Calculated properties

When Ag4In2SbSn in Pmm2, #25 is calculated with DFT-LDA (remark: doubtful: it includes the strain energy of another functional's geometry), the formation energy is 0.1 eV atom⁻¹.

When AlB3P4 in P-43m, #215 (+4.5% strain along [111], no Poisson relaxation) is calculated with HSE06 hybrid DFT, the computed E_g^dir is 1.381 eV.

We ran DFT (PBE) on AlIn2N4Sc in Cm, #8 (+2% strain along [100], no Poisson relaxation) (remark: doubtful) and found that its hole effective mass (harmonic mean over directions) is 1.469 m0.

When a nanosheet of FeMnP2Se6 (constrained to the MnFeP2S6 lattice) is calculated with DFT (PBEsol), the average nearest-neighbor distance is 2.261 Å, the out-of-plane distance between the outermost atoms is 3.253 Å and the average distance from the Se site to its first coordination shell is 2.208 Å.

We ran r2SCAN meta-GGA on BiCa2O6Ta in P2_1/c, #14 and found that its formation energy is -2.7 eV atom⁻¹.

We ran PET-OMat-S (machine-learned potential) on cubic BaNbO3 (6 GPa) and found that its volume is 14 Å³ per atom. In experiments on BaNbO3 (Pm-3m) at ambient pressure, the volume is 13.18 Å³/atom (diffraction).

When Cs2BaPbI6 in P4/mmm is calculated with HSE06@PBE, the computed electronic band gap is 2.6 eV.

We ran PET-MAD-S 1.6+D3(BJ) (machine-learned potential) on vacancy-ordered double perovskite Cs2PdBr6 in Fm-3m and found that its lowest optical phonon frequency at Γ (imaginary shown as negative) is 48.07 cm^-1.

We ran DFT (PBE) on Rb2HgCrF6 in Fm-3m and found that its electronic density of states near the Fermi level (within about 0.2 eV) is 0.896 states/eV per atom, its elastic constant C11 is 27.93 GPa, its elastic constant C12 is -3.93 GPa, its elastic constant C44 is -2.81 GPa and its maximum local spin moment is 2.170 Bohr magnetons.

When cinnabar-type HgTe is calculated with DFT (PBE), the volume is 33 Å³ per atom. In the lab, HgTe (F-43m) shows a volume of 34.01 Å³/atom (diffraction).

We ran PET-OMAD-S (machine-learned potential) on TaNbN in P3m1 and found that its volume is 13 Å³ per atom.

When Cd2Mg2Se3Te in P3m1, #156 is calculated with SevenNet-0+D3(BJ) (machine-learned potential), the formation energy is -0.8 eV atom⁻¹.

We ran LAK on MgO6Sn5 in Cm, #8 and found that its computed electronic band gap is 1.4 eV.

When As2Ga5P3 in R3m, #160 is calculated with DFT (PBE), the bulk elastic modulus is 70 GPa.

We ran DFT (PBE) on AlN (ε_[0001] = -1%, uniaxial) and found that its average lateral strain is 0.202 %.

We ran DFT-LDA on a sheet of InSe (+2% biaxial strain in its plane) (remark: doubtful) and found that its hole effective mass (harmonic mean over directions) is 2.593 m0.

We ran DFT (PBE) on Al3Ga2InP6 in P31m, #157 (remark: without LO-TO splitting) and found that its top zone-centre optical mode is 411 cm^-1.

When GeIrNi3Si3 in Pm, #6 ((001) in-plane biaxial strain of +1.5%) is calculated with PET-MAD-S 1.6 (machine-learned potential), the volume is 13 Å³ per atom.

We ran WC on a nanosheet of BiSbSeTe2 (remark: without LO-TO splitting) and found that its top zone-centre optical mode is 183 cm^-1.

When AlMg in Fd-3m, #227 is calculated with DFT (PBEsol), the formation energy is 0.0 eV atom⁻¹.

We ran PET-OMAD-S+D3(BJ) (machine-learned potential) on CaSc2Si2 in P4mm, #99 and found that its lowest optical phonon frequency at Γ (imaginary shown as negative) is 87.51 cm^-1.

When a nanosheet of CdO4Sn3 (uniaxially strained in-plane by -2%, normal to a shortest lattice vector) is calculated with DFT (PBEsol), the strain energy is 3.432 meV/atom and the σ_2D (uniaxial, tensile positive) is -1.327 N/m.

When rock-salt InTe is calculated with r2SCAN meta-GGA, the volume is 30 Å³ per atom. In experiments on it, the volume is 29.22 Å³/atom (diffraction).

When Ge4Mn2O14Pb3 in P321, #150 is calculated with PBE+U, the maximum local spin moment is 3.820 Bohr magnetons.